Task: estimate the DFT-PBEsol result for ZrTaW2Si8 in C222, No. 21 (-1% uniaxial strain along [100]).
Answer: density of states within about 0.4 eV of the Fermi level 0.354 states/eV per atom, energy relative to the unstrained cell 0.850 meV/atom and uniaxial stress, positive in tension -1.647 GPa

Q: What does LDA (VWN) give for NiAs-type CrTe in P63/mmc?
A: The net moment is 1.86 μB per atom.
In the lab, it shows a saturation moment per atom of 1.2 μB (extrapolated to 0 K).

Q: What does DFT-PBE give for LiMg2 in P63/mmc, No. 194 (-2% uniaxial strain along [0001])?
A: The energy relative to the unstrained cell is 1.767 meV/atom and the uniaxial stress, positive in tension is -1.202 GPa.

Q: What does PET-OMat-S (machine-learned potential) give for thulium orthovanadate (TmVO4) in I41/amd, No. 141 (+2% uniaxial strain along [110])?
A: The energy relative to the unstrained cell is 1.294 meV/atom and the uniaxial stress, positive in tension is 1.566 GPa.

Q: What does DFT (LDA) give for K3Fe2Cl7 in I4/mmm, No. 139?
A: The net moment is 0.67 μB per atom.

Q: What does DFT (r2SCAN) give for Tl2Pb2CuO6 in I4/mmm, No. 139 (at 5 GPa)?
A: The calculated band gap is 0.00 eV.

Task: estimate the PBE0 result for HfSSe in P3m1, No. 156 (-3% biaxial strain in the (0001) plane).
Answer: calculated smallest direct gap 2.633 eV

Task: estimate the DFT-PBE result for ordered NiGe0.25Si0.75 in Pm, No. 6 (-1.6% biaxial strain in the (001) plane).
Answer: volume 12.4 Å³ per atom

Q: What does DFT-PBE give for Pb2SSe in P3m1?
A: The calculated band gap is 1.15 eV.
When PbS0.5Se0.5 (alloy, Fm-3m) is measured, the band gap is 0.33 eV (300 K).

Q: What does DFT-PBEsol give for ordered Mg0.5Zn0.5O in P3m1, No. 156 (remark: without LO-TO splitting)?
A: The top optical phonon is 635 cm⁻¹.

Task: estimate the DFT-PBE result for a 2D form of MoSSe (remark: doubtful).
Answer: work function 4.45 eV

Q: What does DFT-PBEsol give for ordered W0.5Mo0.5O3 in Amm2, No. 38?
A: The lattice constant a is 7.392 Å, the lattice constant b is 5.487 Å, the lattice constant c is 5.517 Å, the density is 5.577 g/cm³, the mean distance to the nearest neighbour is 1.789 Å and the shortest distance from Mo to its first shell of neighbours is 1.736 Å.

Q: What does DFT-PBEsol give for NiAs-type SnCu in P63/mmc, No. 194 (-4.5% uniaxial strain along [0001], other dimensions held) (remark: doubtful)?
A: The energy relative to the unstrained cell is 22.70 meV/atom.

Q: What does DFT-PBE give for burnt lime (CaO) (+3% biaxial strain in the (001) plane)?
A: The calculated band gap is 3.49 eV.
Experimentally, unstrained CaO (Fm-3m) has a band gap of 7.03 eV.

Q: What does DFT-PBEsol give for CaCu5 in P6/mmm, No. 191?
A: The energy of formation is -0.10 eV per atom.

Q: What does CHGNet 0.3.0 (machine-learned potential) give for MgCo2O3 in Cmc21, No. 36?
A: The volume is 12.3 Å³ per atom.

Task: estimate the DFT-PBEsol result for ordered Ga0.5Al0.5P in P-4m2, No. 115 (+1.2% biaxial strain in the (110) plane).
Answer: volume 20.5 Å³ per atom

Task: estimate the DFT-PBEsol result for a 2D form of SbNbC2 (-1.2% uniaxial strain in its plane, at right angles to a shortest lattice vector) (remark: doubtful).
Answer: electron affinity 5.15 eV

Task: estimate the rev-vdW-DF2 result for PdRuCo8 in P2/m, No. 10.
Answer: net moment 1.31 μB per atom

Task: estimate the DFT-PBE result for LaIn2N3 in P-3m1, No. 164.
Answer: calculated band gap 0.24 eV

Q: What does DFT-PBE give for Fe3SnGe in R3m (-0.75% biaxial strain in the (0001) plane)?
A: The volume is 14.8 Å³ per atom.

Q: What does DFT (r2SCAN) give for ThAl2C in R-3m, No. 166?
A: The energy of formation is 0.08 eV per atom.

Task: estimate the DFT (r2SCAN) result for Cd3SSeTe in P3m1, No. 156 (+3% biaxial strain in the (0001) plane).
Answer: energy relative to the unstrained cell 12.44 meV/atom and mean in-plane stress, positive in tension 2.334 GPa

Q: What does DFT-PBEsol give for ordered W0.5Mo0.5 in Cmmm, No. 65 (+0.5% uniaxial strain along [001])?
A: The longest distance from W to its first shell of neighbours is 2.733 Å and the mean transverse strain is -0.153 %.

Q: What does DFT (r2SCAN) give for Ge2ZrNbO6 in P4/mmm, No. 123?
A: The energy of formation is -2.02 eV per atom.

Q: What does revPBE give for AlB2N3 in Amm2?
A: The mean electron mass is 0.53 electron masses.

Task: estimate the PBE+D3(BJ) result for ordered In0.5Al0.5N in P3m1, No. 156 (+0.75% uniaxial strain along [1-100]).
Answer: calculated band gap 0.98 eV
As measured, In0.5Al0.5N (alloy, wurtzite, P63mc) has an optical gap of 2.56 eV (film, sputtered on sapphire, degenerate n-type 10^20-10^21 cm-3, Burstein-Moss shifted).

Q: What does MACE-MPA-0+D3(BJ) (machine-learned potential) give for cubic PbTiO3 in Pm-3m (started as Pmmm)?
A: The volume is 12.3 Å³ per atom.
In experiments on PbTiO3 (P4mm), the volume is 12.63 Å³/atom (diffraction).

Q: What does RPBE give for LiBaAs in P-6m2?
A: The lowest optical phonon at the zone centre (negative if imaginary) is 68.39 cm⁻¹.

Q: What does DFT (r2SCAN) give for ScAl2B2N5 in R3m?
A: The volume is 9.4 Å³ per atom.

Task: estimate the r²SCAN+D3(BJ)-ATM result for Ca3Ag3PAs2 in P-6 (+2.4% biaxial strain in the (0001) plane, other dimensions held).
Answer: energy relative to the unstrained cell 11.54 meV/atom and mean in-plane stress, positive in tension 3.549 GPa

Q: What does AM05 give for wurtzite SiGe in P63mc?
A: The volume is 21.2 Å³ per atom.